1. gallium(III) sulfide (Imm2): r2SCAN atomic volume 21.9 Å³ per atom [experimental value: Ga2S3 (Cc): volume = 21.34 Å³/atom (294 K, diffraction)]